First-principles data

Crystal & Symmetry & System & Theory & Remark & Result & experiment \\
\hline
Ga$_{2}$BaSi$_{2}$O$_{8}$ & C2/c, No. 15 & - & PBE0 & of the electrons alone, at long wavelengths & optical refractive index 1.61; linear birefringence 0.0149 & - \\
Pd2In3 & P-3m1 & - & rev-vdW-DF2 & - & formation enthalpy -0.46 eV per atom & formation enthalpy -285 kJ/mol (at 300 K, by direct drop calorimetry) \\
zinc-blende copper(I) bromide & - & - & vdW-DF3-opt2 & - & volume 22.7 Å3/atom & volume 23.03 Å³/atom (diffraction) \\
MnGeP2 & I-42d & - & optB88-vdW & - & formation enthalpy -0.10 eV per atom & - \\
barium hexaboride & Pm-3m, No. 221 & - & optB88-vdW & - & effective isotropic shear modulus μ 132 GPa; polycrystalline Young's modulus E 305 GPa; Poisson's ratio (polycrystalline average) 0.155; c$_{11}$ 385 GPa; c$_{12}$ 28.4 GPa; c$_{13}$ 28.4 GPa & Young's modulus 385.4 GPa (293 K) \\
europium hexaboride & Pm-3m, No. 221 & - & r²SCAN+D4 & - & lattice parameter a 4.140 angstrom & a = 4.185 Å (cubic) \\
GdCOB & Cm, No. 8 & - & HSEsol & - & lattice parameter a 8.022 angstrom; unit cell dimension b 15.877 angstrom; lattice constant c 3.525 angstrom; interaxial angle β 101.30 degrees & a = 8.105, b = 16.032, c = 3.56 Å (295 K, powder XRD, on the paper's own axes) \\
CuBa$_{2}$TeO$_{6}$ & C2/m, No. 12 & - & DFT-r2SCAN & with HSE06's ε∞ & highest Γ-point phonon frequency including LO-TO splitting 720 1/cm & - \\
Heusler MnRu$_{2}$Si & Fm-3m, No. 225 & - & SCAN & in its own antiferromagnetic order & net magnetization 0.00 μ_B/atom & - \\
rock-salt uranium nitride & - & - & r²SCAN+D4 & - & volume 14.7 Å3/atom & volume 14.56 Å³/atom (diffraction) \\
D022 titanium trialuminide & I4/mmm, No. 139 & - & r²SCAN-L & - & lattice parameter a 3.812 angstrom; lattice constant c 8.526 angstrom & a = 3.85, c = 8.6 Å (TiAl3 type (DO22)) \\
YAG (YAG) & - & - & rVV10 & without LO-TO splitting & highest phonon wavenumber at q = 0 (without LO–TO splitting) 829 1/cm & highest zone-centre phonon 857 cm⁻¹ (garnet, powder, 300 K, Raman spectroscopy) \\
CdIn2S4 & Fd-3m & on the r2SCAN structure & r²SCAN with independent particles and HSE06's gap, where absorption reaches 1 per μm & by direct transitions alone, 0.34 eV above the indirect gap & calculated E$_{g}$,opt 2.55 eV & band gap 2.28 eV (spinel, 300 K, indirect, allowed, optical) \\
rhombohedral perovskite cesium germanium chloride & - & - & BEEF-vdW & - & calculated band-gap energy 2.44 eV & - \\
cubic Laves phase cerium dialuminide & - & - & BLYP & - & c$_{33}$ 111 GPa; c$_{44}$ 34.7 GPa; c$_{66}$ 34.7 GPa & - \\
c-Zr3N4 & I-43d & on the r2SCAN structure & DD-RSH-CAM with spin-orbit coupling & - & calculated minimum vertical gap between the valence and conduction bands 1.41 eV & band gap 1.6 eV (cubic Th3P4 type, direct; spectroscopy combined with theory, soft X-ray spectroscopy) \\
rutile zinc fluoride & P4$_{2}$/mnm, No. 136 & - & optB86b-vdW & - & effective isotropic shear modulus μ 33.7 GPa; polycrystalline Young's modulus E 91.5 GPa; Poisson's ratio (polycrystalline average) 0.358; c$_{11}$ 121 GPa; c$_{12}$ 96.9 GPa; c$_{13}$ 89.5 GPa & shear modulus 39.4 GPa, Poisson's ratio 0.341 (rutile, 298 K, Hill average of single-crystal constants, ultrasonic pulse), C11 125.5 GPa, C12 91.8 GPa, C13 83 GPa \\
magnesium tetraboride & Pnma, No. 62 & - & MACE-MPA-0 (a learned potential that was trained on PBE), at its own relaxed structure and not DFT's & - & formation enthalpy -0.07 eV per atom & formation enthalpy -25.1 kcal/mol (298 K, high-temperature equilibrium) \\
spinel CoCr2O4 & Fd-3m & - & r²SCAN+D3 & D3 may have made this false & spin contribution to the Co magnetic moment 2.38 μ_B; spin contribution to the Cr magnetic moment 2.41 μ_B & - \\
chalcopyrite zinc silicon arsenide & - & - & r²SCAN+D3 & - & volume 21.1 Å3/atom & - \\
wolframite indium tantalate & - & structure relaxed at the r²SCAN level & an optimally tuned hybrid with spin-orbit coupling & - & calculated band-gap energy 5.88 eV & - \\
spinel tin nitride & Fd-3m, No. 227 & - & optB86b-vdW & - & calculated minimum vertical gap between the valence and conduction bands 0.35 eV & band gap 1.55 eV (γ, spinel) \\
hexagonal palladium silicide & - & - & DFT (LDA) & - & volume 13.6 Å3/atom & volume 13.94 Å³/atom (diffraction) \\
chalcopyrite magnesium silicon phosphide & - & - & HSEsol & - & calculated minimum vertical gap between the valence and conduction bands 1.85 eV & band gap 2.2 eV \\